DFT results

We ran PET-OMat-S (machine-learned potential) on TiNb2N3 (C2/m, monoclinic) (remark: without LO-TO splitting) and found that its highest Γ-point phonon frequency is 598 1/cm.

We ran GGA-PBEsol on RhPt (R-3m, rhombohedral) (+3.6% shear strain between [1-100] and [11-20]) (remark: without LO-TO splitting) and found that its highest Γ-point phonon frequency is 232 1/cm.

We ran MACE-MPA-0 (machine-learned potential) on In2GaP3 (I-4m2, tetragonal) (on the lattice of In2GaAs3) (remark: without LO-TO splitting) and found that its highest Γ-point phonon frequency is 300 1/cm.

When Mn2CoPdNi4 (Pmmm, orthorhombic) is calculated with MACE-MPA-0 (machine-learned potential) (remark: without LO-TO splitting), the highest Γ-point phonon frequency is 249 1/cm.

We ran MACE-MPA-0 (machine-learned potential) on Cd3Tl (R-3m, rhombohedral) (remark: without LO-TO splitting) and found that its highest Γ-point phonon frequency is 111 1/cm.

We ran GGA-PBE on 3C-silicon carbide (F-43m, cubic) (+3% biaxial strain in the (001) plane, other dimensions held) (remark: without LO-TO splitting) and found that its highest Γ-point phonon frequency is 726 1/cm. Measurements on unstrained SiC (3C (zinc blende), F-43m) find a highest zone-centre phonon of 797.5 cm⁻¹ (292 K, FTIR reflectance).

When ordered Cd0.5Hg0.5Se (P3m1, trigonal) (+1.5% uniaxial strain along [1-100], other dimensions held) is calculated with Stillinger-Weber (force field) (remark: without LO-TO splitting), the highest Γ-point phonon frequency is 246 1/cm.

We ran PET-MAD-S 1.6 (machine-learned potential) on PtS (P42/mmc) (+1.5% biaxial strain in the (001) plane) (remark: without LO-TO splitting) and found that its highest Γ-point phonon frequency is 476 1/cm.

We ran MACE-MPA-0 (machine-learned potential) on TiMoSi2 (P21/m, monoclinic) (remark: doubtful: it relaxed to a cell whose proportions differ from the given one's by over 8%; without LO-TO splitting) and found that its highest Γ-point phonon frequency is 402 1/cm.

When hexagonal lanthanum chloride (-2.4% biaxial strain in the (0001) plane) is calculated with GGA-PBE (remark: without LO-TO splitting), the highest Γ-point phonon frequency is 249 1/cm. Measurements on unstrained LaCl3 (P63/m) find a highest zone-centre phonon of 217 cm⁻¹ (Raman scattering).

We ran PET-OMat-S (machine-learned potential) on Zn6S3SeTe2 (P3m1, trigonal) (remark: without LO-TO splitting) and found that its highest Γ-point phonon frequency is 312 1/cm.

We ran PBE+D3 on zinc-blende GaAs (F-43m) (-2% biaxial strain in the (110) plane) (remark: without LO-TO splitting) and found that its highest Γ-point phonon frequency is 274 1/cm. Experiment gives unstrained GaAs (F-43m) a highest zone-centre phonon of 268.2 cm⁻¹ (far-infrared ellipsometry).